Simulation summary

Calculations on Pt substituting for Pd (Pt_Pd) in PdRu3Sc4 in P4/mmm, No. 123 (on 1 of 4 sublattice sites) with DFT (r2SCAN) yield a cell parameter a of 4.537 Å, a lattice parameter c of 6.430 Å, a mean dopant-site bond length (CN = 8) of 2.800 Å and a relative change in mean atomic volume of -0.079 %. Calculations on a neutral O vacancy (V_O) (site 1 of 3) in InAgSe2O8 in C2/m, No. 12 (36-atom host supercell, chemical potentials taken from the elemental phases) with DFT (PBEsol) yield an E_form of 0.98 eV. Calculations on the (110) surface of Sr2MgZn in Fm-3m (11.2 Å film) with DFT (PBEsol) yield an E_surf of 0.55 J/m2. Calculations on BeNaP in P4/nmm, No. 129 with rMGGAC yield a hole effective mass (harmonic mean over directions) of 0.429 m_0. Calculations on Sn substituting for Ga (Sn_Ga) in Ga2In in Fd-3m, No. 227 (on 1 of 16 sublattice sites) with vdW-DF3-opt2 (remark: doubtful: it includes the strain energy of another functional's geometry) yield a substitution energy E_sub of 0.05 eV. Calculations on a neutral Rb vacancy in Rb2ScAgF6 in Fm-3m (30-atom cell) with DFT (r2SCAN) yield a largest single-site spin moment (m_max) of 0.293 μ_B. With N12, we obtain for a neutral Y vacancy (V_Y) in ZnYSbO in P4/nmm, No. 129 (32-atom host supercell, chemical potentials taken from the elemental phases) (remark: doubtful: it includes the strain energy of another functional's geometry) an E_form of 3.75 eV. Calculations on CaNi4Si2 in P42/mnm with MACE-MPA-0 (machine-learned potential) yield a softest optical mode frequency at q = 0 (negative if unstable) of 112.4 cm⁻¹. With DFT (PBEsol), we obtain for Fe substituting for Mn in Mn2VPO7 in Cm (1 in 8) (remark: doubtful: the cell isn't fully relaxed) a total spin magnetic moment of the cell of 39 μ_B and a largest single-site spin moment (m_max) of 3.999 μ_B. Calculations on Sc2SeSTe in Cm, No. 8 with DFT-LDA (remark: doubtful: the gap is so narrow that the bands may be inverted) yield an average electron effective mass of 0.49 m_0. Calculations on Au6RhZr2(010) surface in C2/m, No. 12 (3.8 Å thin film) with r²SCAN+SOC yield a calculated VBM–CBM gap of 0.00 eV. Calculations on Al2AgCo(100) surface in I-4m2, No. 119 (11.0 Å thin film) with DFT (PBEsol) yield a density of states within about 0.2 eV of the Fermi energy of 0.411 states/eV per atom. With rMS-RPBEl, we obtain for RuRbCsCl4Br2 in I-4m2, No. 119 a V/N of 37.6 Å³ per atom. Calculations on Cd substituting for Ag (Cd_Ag) (site 3 of 3) in In2Ag5Au in Pbam, No. 55 (on 1 of 20 sublattice sites) with PET-OMat-S (machine-learned potential) yield a substitution energy E_sub of 0.08 eV. Calculations on ScRuAl5 in P4/mmm with WC yield a density of states within about 0.4 eV of the Fermi energy of 0.379 states/eV per atom. Calculations on Rb2SbF5 in Cmcm, No. 63 with r²SCAN+D4 yield an average electron effective mass of 1.06 m_0. Calculations on PtIn4 in P4/nbm with PET-OMat-S (machine-learned potential) yield a c44 of 6.38 GPa, a Poisson's ratio ν_H in the Hill approximation of 0.402, a polycrystalline P-wave velocity of 2.776 km s⁻¹, a transverse sound velocity v_t of the polycrystalline aggregate of 1.126 km s⁻¹ and a θ_D from elastic constants of 130.1 K. Calculations on AlIn2Sb3 in Imm2, No. 44 with PET-OMat-S (machine-learned potential) yield a V/N of 34.3 Å³ per atom. With DFT-LDA, we obtain for GaCd2AgSe4(100) surface in I-42m, No. 121 (12.0 Å thin film) a calculated smallest direct gap of 0.775 eV. Experiment gives bulk GaCd2AgSe4 (Pmn21) a band gap of 1.7 eV (293 K, optical absorption edge). With HSEsol+SOC, we obtain for SnIn2Cu4Sb in Pm, No. 6 a V/N of 17.6 Å³ per atom. Calculations on a neutral Ag-on-Sn antisite defect (Ag_Sn) (site 1 of 3) in Sn4AlAg3Sr2 in P-4m2, No. 115 (30-site supercell) with HISS yield a density of states within about 0.4 eV of the Fermi energy of 0.237 states/eV per atom. With DFT (PBEsol), we obtain for AlPd2Sr(100) surface in Pmmn, No. 59 (8.6 Å thin film) a vacuum work function of 3.58 eV. Calculations on SnCu4Sr2Ge3 in P-4m2, No. 115 with OFR2 yield a density of states within about 0.4 eV of the Fermi energy of 0.418 states/eV per atom. Calculations on Fe5Ga3N in I4mm, No. 107 with DFT (r2SCAN) yield a density of states within about 0.4 eV of the Fermi energy of 0.671 states/eV per atom, an electron spin polarization in an energy window around E_F of -39.38 % and a largest single-site spin moment (m_max) of 2.240 μ_B.